formula; space group; case; functional; result; expt.
monoclinic Hf4N8Zr3; C2/m, monoclinic; -; DFT (r2SCAN); "plasma energy ħω_p (r2SCAN) 6.02 eV; 300 K resistivity of 8-nm-wide square nanowires calculated with the r²SCAN functional 26.5 micro-ohm cm; Ziman resistivity ρe-ph at T = 77 K (r²SCAN) 1.88 micro-ohm cm; τ_Drude (300 K, r2SCAN) 6.9 fs; temperature coefficient of resistivity (TCR) due to electron-phonon scattering at room temperature, calculated with r2SCAN 0.439 % per K; resistivity anisotropy ρ_max/ρ_min (r2SCAN) 1.07"; -
orthorhombic HfNTi2; Cmmm, orthorhombic; -; DFT (r2SCAN); "plasma energy ħω_p (r2SCAN) 3.59 eV; 300 K resistivity of 8-nm-wide square nanowires calculated with the r²SCAN functional 34.4 micro-ohm cm; Ziman resistivity ρe-ph at T = 77 K (r²SCAN) 2.34 micro-ohm cm; τ_Drude (300 K, r2SCAN) 17.9 fs; temperature coefficient of resistivity (TCR) due to electron-phonon scattering at room temperature, calculated with r2SCAN 0.419 % per K; resistivity anisotropy ρ_max/ρ_min (r2SCAN) 1.67"; -
NbW2B4; Immm; -; the bands' velocities (r²SCAN, with PBEsol's spin-orbit correction); plasma energy ħω_p (r2SCAN) 6.04 eV; -
tetragonal Hf2Si (dihafnium silicide); I4/mcm, tetragonal; -; the bands' velocities (r²SCAN, with PBEsol's spin-orbit correction); plasma energy ħω_p (r2SCAN) 3.47 eV; -
orthorhombic C3V4; Cmmm, orthorhombic; -; DFT (r2SCAN); "plasma energy ħω_p (r2SCAN) 3.95 eV; 300 K resistivity of 8-nm-wide square nanowires calculated with the r²SCAN functional 26.9 micro-ohm cm; Ziman resistivity ρe-ph at T = 77 K (r²SCAN) 1.86 micro-ohm cm; τ_Drude (300 K, r2SCAN) 10.6 fs; temperature coefficient of resistivity (TCR) due to electron-phonon scattering at room temperature, calculated with r2SCAN 0.463 % per K; resistivity anisotropy ρ_max/ρ_min (r2SCAN) 2.22"; -
orthorhombic BBeMoTa; Amm2, orthorhombic; -; DFT (r2SCAN); "plasma energy ħω_p (r2SCAN) 2.70 eV; 300 K resistivity of 8-nm-wide square nanowires calculated with the r²SCAN functional 44.4 micro-ohm cm; Ziman resistivity ρe-ph at T = 77 K (r²SCAN) 1.76 micro-ohm cm; τ_Drude (300 K, r2SCAN) 35.7 fs; temperature coefficient of resistivity (TCR) due to electron-phonon scattering at room temperature, calculated with r2SCAN 0.425 % per K; resistivity anisotropy ρ_max/ρ_min 1.67"; -
Th2Ge; I4/mcm; -; the bands' velocities (r²SCAN, with PBEsol's spin-orbit correction); plasma energy ħω_p (r2SCAN) 3.74 eV; -
monoclinic Pd5Te6; C2/m, monoclinic; -; DFT (r2SCAN); "plasma energy ħω_p (r2SCAN) 4.30 eV; 300 K resistivity of 8-nm-wide square nanowires calculated with the r²SCAN functional 80.0 micro-ohm cm; Ziman resistivity ρe-ph at T = 77 K (r²SCAN) 14.79 micro-ohm cm; Drude relaxation time at room temperature 3.92 fs; temperature coefficient of resistivity (TCR) due to electron-phonon scattering at room temperature, calculated with r2SCAN 0.342 % per K; resistivity anisotropy ρ_max/ρ_min (r2SCAN) 1.17"; -
Hf3MoZn2; Cmmm; -; DFT (r2SCAN); "plasma energy ħω_p (r2SCAN) 2.76 eV; 300 K resistivity of 8-nm-wide square nanowires calculated with the r²SCAN functional 74.8 micro-ohm cm; Ziman resistivity ρe-ph at T = 77 K (r²SCAN) 14.03 micro-ohm cm; τ_Drude (300 K, r2SCAN) 8.0 fs; phonon-limited (1/ρ)(dρ/dT) at room temperature 0.354 % per K; resistivity anisotropy ρ_max/ρ_min (r2SCAN) 1.96"; -
orthorhombic CaCuRh; Imma, orthorhombic; -; DFT (r2SCAN); "plasma energy ħω_p (r2SCAN) 3.79 eV; 300 K resistivity of 8-nm-wide square nanowires calculated with the r²SCAN functional 31.8 micro-ohm cm; Ziman resistivity ρe-ph at T = 77 K (r²SCAN) 5.41 micro-ohm cm; τ_Drude (300 K, r2SCAN) 11.2 fs; phonon-limited (1/ρ)(dρ/dT) at room temperature 0.353 % per K; resistivity anisotropy ρ_max/ρ_min (r2SCAN) 2.01"; -
rhombohedral Co3Sc2V; R-3m, rhombohedral; -; DFT (r2SCAN); "plasma energy ħω_p (r2SCAN) 4.33 eV; 300 K resistivity of 8-nm-wide square nanowires calculated with the r²SCAN functional 24.7 micro-ohm cm; Ziman resistivity ρe-ph at T = 77 K (r²SCAN) 1.81 micro-ohm cm; τ_Drude (300 K, r2SCAN) 15.1 fs; phonon-limited (1/ρ)(dρ/dT) at room temperature 0.387 % per K; resistivity anisotropy ρ_max/ρ_min (r2SCAN) 1.45"; -
BaCaSn2; Cmcm; -; the bands' velocities (r²SCAN, with PBEsol's spin-orbit correction); plasma energy ħω_p (r2SCAN) 1.63 eV; -
Pt2In3; P-3m1; -; the bands' velocities (r²SCAN, with PBEsol's spin-orbit correction); plasma energy ħω_p (r2SCAN) 5.16 eV; -
monoclinic Sc3Te6Tl2; C2/m, monoclinic; -; DFT (r2SCAN); "plasma energy ħω_p (r2SCAN) 2.25 eV; 300 K resistivity of 8-nm-wide square nanowires calculated with the r²SCAN functional 83.0 micro-ohm cm; Ziman resistivity ρe-ph at T = 77 K (r²SCAN) 11.46 micro-ohm cm; τ_Drude (300 K, r2SCAN) 17.0 fs; temperature coefficient of resistivity (TCR) due to electron-phonon scattering at room temperature, calculated with r2SCAN 0.348 % per K; resistivity anisotropy ρ_max/ρ_min (r2SCAN) 2.18"; -
Sr3In11; Immm; -; DFT (r2SCAN); "plasma energy ħω_p (r2SCAN) 4.32 eV; 300 K resistivity of 8-nm-wide square nanowires calculated with the r²SCAN functional 56.8 micro-ohm cm; Ziman resistivity ρe-ph at T = 77 K (r²SCAN) 8.64 micro-ohm cm; τ_Drude (300 K, r2SCAN) 6.9 fs; temperature coefficient of resistivity (TCR) due to electron-phonon scattering at room temperature, calculated with r2SCAN 0.340 % per K; resistivity anisotropy ρ_max/ρ_min (r2SCAN) 1.29"; -
HoCuGe; P63mc; -; DFT (r2SCAN); "plasma energy ħω_p (r2SCAN) 2.06 eV; Drude relaxation time at room temperature 32.8 fs; phonon-limited (1/ρ)(dρ/dT) at room temperature 0.356 % per K; resistivity anisotropy ρ_max/ρ_min 3.27; intrinsic (phonon-limited) resistivity along the easy transport direction at room temperature 26.97 micro-ohm cm"; -
cubic BiPtSe; P213, cubic; -; DFT (r2SCAN); "plasma energy ħω_p (r2SCAN) 3.44 eV; 300 K resistivity of 8-nm-wide square nanowires calculated with the r²SCAN functional 80.4 micro-ohm cm; Ziman resistivity ρe-ph at T = 77 K (r²SCAN) 9.05 micro-ohm cm; τ_Drude (300 K, r2SCAN) 8.9 fs; temperature coefficient of resistivity (TCR) due to electron-phonon scattering at room temperature, calculated with r2SCAN 0.348 % per K; resistivity anisotropy ρ_max/ρ_min 1.00"; -
monoclinic C4TaV5; C2/m, monoclinic; -; DFT (r2SCAN); "plasma energy ħω_p (r2SCAN) 2.70 eV; 300 K resistivity of 8-nm-wide square nanowires calculated with the r²SCAN functional 68.1 micro-ohm cm; Ziman resistivity ρe-ph at T = 77 K (r²SCAN) 5.14 micro-ohm cm; Drude relaxation time at room temperature 12.6 fs; temperature coefficient of resistivity (TCR) due to electron-phonon scattering at room temperature, calculated with r2SCAN 0.428 % per K; resistivity anisotropy ρ_max/ρ_min (r2SCAN) 1.71"; -
B2 RhSm; -; -; DFT (r2SCAN); "plasma energy ħω_p (r2SCAN) 4.04 eV; 300 K resistivity of 8-nm-wide square nanowires calculated with the r²SCAN functional 31.7 micro-ohm cm; Ziman resistivity ρe-ph at T = 77 K 3.17 micro-ohm cm; τ_Drude (300 K, r2SCAN) 20.4 fs; temperature coefficient of resistivity (TCR) due to electron-phonon scattering at room temperature, calculated with r2SCAN 0.342 % per K; resistivity anisotropy ρ_max/ρ_min (r2SCAN) 1.00"; -
trigonal Mg2N2Zr; P-3m1, trigonal; -; DFT (r2SCAN); "plasma energy ħω_p (r2SCAN) 4.01 eV; 300 K resistivity of 8-nm-wide square nanowires calculated with the r²SCAN functional 25.0 micro-ohm cm; Ziman resistivity ρe-ph at T = 77 K 1.02 micro-ohm cm; τ_Drude (300 K, r2SCAN) 18.2 fs; temperature coefficient of resistivity (TCR) due to electron-phonon scattering at room temperature, calculated with r2SCAN 0.471 % per K; resistivity anisotropy ρ_max/ρ_min (r2SCAN) 6.89"; -
rhombohedral SnTeY2; R-3m, rhombohedral; -; the bands' velocities (r²SCAN, with PBEsol's spin-orbit correction); plasma energy ħω_p (r2SCAN) 2.00 eV; -
CGaV2 MAX phase; -; -; DFT (r2SCAN); "plasma energy ħω_p (r2SCAN) 4.00 eV; 300 K resistivity of 8-nm-wide square nanowires calculated with the r²SCAN functional 26.8 micro-ohm cm; Ziman resistivity ρe-ph at T = 77 K (r²SCAN) 1.72 micro-ohm cm; τ_Drude (300 K, r2SCAN) 14.0 fs; temperature coefficient of resistivity (TCR) due to electron-phonon scattering at room temperature, calculated with r2SCAN 0.437 % per K; resistivity anisotropy ρ_max/ρ_min (r2SCAN) 2.46"; -
monoclinic Nb6C5; C2/m; -; DFT (r2SCAN); "plasma energy ħω_p (r2SCAN) 3.73 eV; 300 K resistivity of 8-nm-wide square nanowires calculated with the r²SCAN functional 44.2 micro-ohm cm; Ziman resistivity ρe-ph at T = 77 K (r²SCAN) 2.87 micro-ohm cm; τ_Drude (300 K, r2SCAN) 10.2 fs; temperature coefficient of resistivity (TCR) due to electron-phonon scattering at room temperature, calculated with r2SCAN 0.455 % per K; resistivity anisotropy ρ_max/ρ_min (r2SCAN) 1.52"; -
cubic GaLi2Ni; F-43m, cubic; -; DFT (r2SCAN); "plasma energy ħω_p (r2SCAN) 6.93 eV; 300 K resistivity of 8-nm-wide square nanowires calculated with the r²SCAN functional 19.3 micro-ohm cm; Ziman resistivity ρe-ph at T = 77 K (r²SCAN) 1.19 micro-ohm cm; τ_Drude (300 K, r2SCAN) 12.4 fs; temperature coefficient of resistivity (TCR) due to electron-phonon scattering at room temperature, calculated with r2SCAN 0.380 % per K; resistivity anisotropy ρ_max/ρ_min 1.00"; -
cubic tantalum carbide; -; -; DFT (r2SCAN); "plasma energy ħω_p (r2SCAN) 8.44 eV; 300 K resistivity of 8-nm-wide square nanowires calculated with the r²SCAN functional 24.0 micro-ohm cm; Ziman resistivity ρe-ph at T = 77 K (r²SCAN) 3.18 micro-ohm cm; τ_Drude (300 K, r2SCAN) 3.6 fs; temperature coefficient of resistivity (TCR) due to electron-phonon scattering at room temperature, calculated with r2SCAN 0.387 % per K; resistivity anisotropy ρ_max/ρ_min (r2SCAN) 1.00"; plasma energy 7.9 eV (fit to optical phase data)
orthorhombic C2GaZr4; Cmcm, orthorhombic; -; DFT (r2SCAN); "plasma energy ħω_p (r2SCAN) 3.40 eV; 300 K resistivity of 8-nm-wide square nanowires calculated with the r²SCAN functional 33.2 micro-ohm cm; Ziman resistivity ρe-ph at T = 77 K (r²SCAN) 4.31 micro-ohm cm; τ_Drude (300 K, r2SCAN) 11.2 fs; temperature coefficient of resistivity (TCR) due to electron-phonon scattering at room temperature, calculated with r2SCAN 0.410 % per K; resistivity anisotropy ρ_max/ρ_min (r2SCAN) 2.73"; -
MgNi3Si2; P63/mmc; -; DFT (r2SCAN); "plasma energy ħω_p (r2SCAN) 5.61 eV; 300 K resistivity of 8-nm-wide square nanowires calculated with the r²SCAN functional 17.5 micro-ohm cm; Ziman resistivity ρe-ph at T = 77 K (r²SCAN) 1.45 micro-ohm cm; τ_Drude (300 K, r2SCAN) 14.5 fs; temperature coefficient of resistivity (TCR) due to electron-phonon scattering at room temperature, calculated with r2SCAN 0.379 % per K; resistivity anisotropy ρ_max/ρ_min (r2SCAN) 2.82"; -
orthorhombic B2La3N4; Immm, orthorhombic; -; DFT (r2SCAN); "plasma energy ħω_p (r2SCAN) 2.46 eV; 300 K resistivity of 8-nm-wide square nanowires calculated with the r²SCAN functional 64.8 micro-ohm cm; Ziman resistivity ρe-ph at T = 77 K (r²SCAN) 3.51 micro-ohm cm; τ_Drude (300 K, r2SCAN) 25.5 fs; temperature coefficient of resistivity (TCR) due to electron-phonon scattering at room temperature, calculated with r2SCAN 0.432 % per K; resistivity anisotropy ρ_max/ρ_min 3.26"; -
Mg4AuHg; Pmc21; -; DFT (r2SCAN); "plasma energy ħω_p (r2SCAN) 5.94 eV; 300 K resistivity of 8-nm-wide square nanowires calculated with the r²SCAN functional 19.5 micro-ohm cm; Ziman resistivity ρe-ph at T = 77 K (r²SCAN) 1.85 micro-ohm cm; τ_Drude (300 K, r2SCAN) 14.5 fs; temperature coefficient of resistivity (TCR) due to electron-phonon scattering at room temperature, calculated with r2SCAN 0.354 % per K; resistivity anisotropy ρ_max/ρ_min 1.51"; -
orthorhombic COs2SiY; Cmcm, orthorhombic; -; the bands' velocities (r²SCAN, with PBEsol's spin-orbit correction); plasma energy ħω_p (r2SCAN) 3.17 eV; -
rhombohedral HfN2Sc; R-3m, rhombohedral; spin-orbit: if heavy; the bands' velocities (r²SCAN, with PBEsol's spin-orbit correction); plasma energy ħω_p (r2SCAN) 6.74 eV; -
tetragonal B2W3; P4/mbm, tetragonal; -; the bands' velocities (r²SCAN, with PBEsol's spin-orbit correction); plasma energy ħω_p (r2SCAN) 5.67 eV; -